formula & symmetry & system & method & calculated E_g [eV] & observed \\
\hline
ordered W0.5Mo0.5SSe & P3m1 & +1% strain applied along the [11-20] axis & PBE+D3(BJ) & 0.72 & W0.5Mo0.5SSe (alloy, P63/mmc): optical gap 1.74 eV (nanostructure, UV-Vis absorbance) \\